First-principles data

- antiperovskite Mn3PtN (Pm-3m): DFT-PBEsol (remark: not the ground state; without LO-TO splitting) highest zone-center phonon frequency 558 cm⁻¹
- cinnabar CdTe (P3_121, No. 152), +2.4% biaxial strain in the (10-10) plane: Stillinger-Weber (force field) (remark: without LO-TO splitting) highest zone-center phonon frequency 140 cm⁻¹ [experimental value: unstrained CdTe (F-43m): highest zone-centre phonon = 141 cm⁻¹ (Raman scattering)]
- CsAgCdO2 (C2/m), on the lattice of CsNaCdO2: DFT-PBEsol (remark: without LO-TO splitting) highest zone-center phonon frequency 507 cm⁻¹
- PdAu2InSb2 (P-4m2, No. 115): PET-OMat-S (machine-learned potential) (remark: without LO-TO splitting) highest zone-center phonon frequency 151 cm⁻¹
- GaAl2PAs2 (P3m1, No. 156), at 2 GPa: DFT-PBEsol (remark: without LO-TO splitting) highest zone-center phonon frequency 433 cm⁻¹
- NbMnGa (I4mm): DFT-PBEsol (remark: without LO-TO splitting) highest zone-center phonon frequency 275 cm⁻¹
- Al6P5As (P-4m2), +0.8% uniaxial strain along [001]: DFT-PBEsol (remark: without LO-TO splitting) highest zone-center phonon frequency 472 cm⁻¹
- Na2TaBiO6 (R3, No. 146), -0.8% biaxial strain in the (10-10) plane: DFT (r2SCAN) (remark: without LO-TO splitting) highest zone-center phonon frequency 837 cm⁻¹
- FeB (Cmcm, No. 63): hybrid DFT (HSE06) (remark: doubtful; without LO-TO splitting) highest zone-center phonon frequency 832 cm⁻¹
- TiMoNi (Fmmm): EAM (force field) (remark: without LO-TO splitting) highest zone-center phonon frequency 345 cm⁻¹
- Pt3CuAl2 (P3m1), +2.4% biaxial strain in the (0001) plane: EAM (force field) (remark: doubtful: it relaxed to a cell whose proportions differ from the given one's by over 8%; without LO-TO splitting) highest zone-center phonon frequency 273 cm⁻¹
- FeRuSi8 (Cmmm, No. 65): DFT-PBEsol (remark: without LO-TO splitting) highest zone-center phonon frequency 469 cm⁻¹
- CoPdNi4 (P3m1), +1.2% uniaxial strain along [11-20]: DFT-PBEsol (remark: without LO-TO splitting) highest zone-center phonon frequency 299 cm⁻¹
- Ga4Al3NP6 (R3m, No. 160): DFT-PBEsol (remark: without LO-TO splitting) highest zone-center phonon frequency 590 cm⁻¹
- LaRh2B2O (I4/mmm), +3% shear strain between [110] and [001]: hybrid DFT (HSE06) (remark: without LO-TO splitting) highest zone-center phonon frequency 636 cm⁻¹
- MgCdHg2S4 (Pm, No. 6): DFT-PBEsol (remark: without LO-TO splitting) highest zone-center phonon frequency 337 cm⁻¹